Experiment gives Li5AlO4 (Pmmn) a volume of 9.35 Å³/atom (diffraction). When alpha-Li₅AlO₄ is calculated with DFT-r2SCAN, the volume is 9 Å³/atom.

We ran DFT-r2SCAN on MgIn₁₄RuO₂₄ (space group C2) and found that its volume is 13 Å³/atom.